1. rhombohedral BiFeO₃ in R3c, antiferromagnetic order between adjacent (0001) planes: DFT-PBEsol theoretical band gap 0.85 eV
2. rhombohedral HgSnSiO in R3m: DFT-PBE theoretical band gap 0.00 eV
3. α-quartz SiO₂ in P3₂21: WC theoretical band gap 5.75 eV; vs measured: band gap 9.0 eV (quartz, approximate)
4. tetragonal BaPbSr₂Hf₄O₁₂ in I4/mmm, +1% (001) biaxial strain, out-of-plane dimension fixed: DFT-r2SCAN theoretical band gap 4.02 eV
5. rhombohedral Sr₂NBr in R-3m: HSE06@PBE theoretical band gap 2.82 eV
6. cubic ordered Ba₀.₅Sr₀.₅In₃ in Fm-3m, in the BaSrPb₆ lattice: DFT-r2SCAN theoretical band gap 0.00 eV
7. orthorhombic NiCuZn₂ in Pmmm, -1.2% equibiaxial strain in (010): vdW-DF-cx theoretical band gap 0.00 eV
8. trigonal MgZn₂O₃ in P3m1, P3m1 chemical order, 17% hetero-pairs: HSE06@PBE theoretical band gap 2.87 eV; vs measured: MgZn2O3 (alloy, P63mc): band gap 3.99 eV (film, optical transmission)